Computed values

With r2SCAN+rVV10, we obtain for perovskite RbMnF3 [Pm-3m] a calculated bandgap of 3.63 eV.

Calculations on CrCoSi2 [P21] with r²SCAN yield a calculated bandgap of 0.00 eV.

Calculations on CdZnSi2P4 [I-4] with r²SCAN yield a calculated bandgap of 1.71 eV.

With r²SCAN, we obtain for SrGd2Se4 [I-42d] a calculated bandgap of 1.96 eV.

With HSE, we obtain for SiP2O7 [#176] a calculated bandgap of 8.27 eV.

With r2SCAN+rVV10, we obtain for ordered HgTe0.5Se0.5 [#115] a calculated bandgap of 0.00 eV.

Calculations on Ba2GeAs2 [#14] with HSE yield a calculated bandgap of 0.91 eV.

With HSE, we obtain for gamma-Ca2SiO4 [#62] a calculated bandgap of 5.94 eV.

With HSE, we obtain for CdBeGe2As4 [#82] a calculated bandgap of 1.01 eV.

Calculations on Ga4Ca3 [#71] with r²SCAN yield a calculated bandgap of 0.00 eV.

Calculations on Ho4AsS3 [#221] with r²SCAN (remark: 4f levels left out) yield a calculated bandgap of 0.00 eV.

Calculations on Co4ZrSc5 [#123] with r²SCAN yield a calculated bandgap of 0.00 eV.

Calculations on ordered SnTe0.75S0.25 [#31] with HSE yield a calculated bandgap of 0.32 eV.

Calculations on Mo3AlMgLiO12 [#33] with HSE yield a calculated bandgap of 5.47 eV.

With r2SCANh, we obtain for orthorhombic ScLaO3 [#62] a calculated bandgap of 5.51 eV. When ScLaO3 (Pnma) is measured, the band gap is 6.0 eV (onset of optical conductivity).

With HSE, we obtain for Bi2Sr5Te2S6 [#164] a calculated bandgap of 1.77 eV.

Calculations on InAuDy [#189] with r²SCAN (remark: 4f levels left out) yield a calculated bandgap of 0.00 eV.

With PBE0, we obtain for Mo3In2O12 [#60] a calculated bandgap of 6.40 eV.

With DD-r2SCANH, we obtain for high-pressure clinoenstatite (MgSiO3) [C2/c] a calculated bandgap of 8.90 eV. Experimentally, MgSiO3 (enstatite, Pbca) has a band gap of 8.8 eV (300 K, normal-incidence specular reflectance).

With GGA-PBEsol, we obtain for Ti3Si [P42/n] a calculated bandgap of 0.00 eV.

With r²SCAN, we obtain for TaMnCu6S8 [#216] a calculated bandgap of 0.62 eV.

Calculations on Pb12Cs [#148] with r²SCAN yield a calculated bandgap of 0.00 eV.

Calculations on SnHfO4 [#65] with DD-r2SCANH with spin-orbit coupling yield a calculated bandgap of 5.21 eV.

Calculations on HgNa2SiSe4 [#82] with r2SCANh yield a calculated bandgap of 2.58 eV.